Calculated properties

## Na₃VO₄ (space group Pnma, #62), no spin
r²SCAN results
ΔEf: -2.35 eV/atom
experiment: Na3VO4 (phase not stated): formation enthalpy = -1763.5 kJ/mol (298 K)

## Ho₂NiAgSb₂ (space group P4̄m2, #115)
GGA-PBEsol results
ΔEf: -0.73 eV/atom

## La₂Ag (space group I4/mmm, #139)
GGA-PBE results
ΔEf: -0.15 eV/atom

## SrSn₃S₄ (space group Cm, #8)
r2SCAN+rVV10 results
ΔEf: -1.01 eV/atom

## AuTh₂N₂H (space group R3m, #160)
r2SCAN+rVV10 results
ΔEf: -1.30 eV/atom

## rhombohedral LaAlO₃
r2SCAN+rVV10 results
ΔEf: -3.71 eV/atom
experiment: formation enthalpy = -3588 kJ/mol for La2Al2O6, or -3.7185 eV/atom (298 K)

## FeAsO4 (space group I-4)
r2SCAN+U results
ΔEf: -1.50 eV/atom
experiment: FeAsO4 (P21/c): formation enthalpy = -899 kJ/mol (298.15 K, calorimetry)

## Pb₅Sn₄Te₁₀ (space group C2/m, #12)
GGA-PBEsol results
ΔEf: -0.28 eV/atom

## SbO(PO4) (space group C2/c)
r²SCAN results
ΔEf: -1.93 eV/atom

## CaAl₂ThO₆ (space group P2₁/m, #11)
r²SCAN results
ΔEf: -3.56 eV/atom

## Lu₂CuAgPb₂ (space group P3m1, #156)
r²SCAN results
ΔEf: -0.39 eV/atom

## Zr₂SnC MAX phase (space group P6₃/mmc, #194)
r²SCAN results
ΔEf: -0.88 eV/atom

## Hf₂Ti₂NbSn₃ (space group C2/m, #12)
LDA results
ΔEf: -0.43 eV/atom

## ThPtAuGe₂ (space group I4mm, #107)
r2SCAN+rVV10 results
ΔEf: -0.67 eV/atom

## Hf₅AlSn₃ (space group P6₃/mcm, #193)
r²SCAN results
ΔEf: -0.46 eV/atom

## Al₂TeO₆ (space group Fddd, #70)
r2SCAN+rVV10 results
ΔEf: -2.37 eV/atom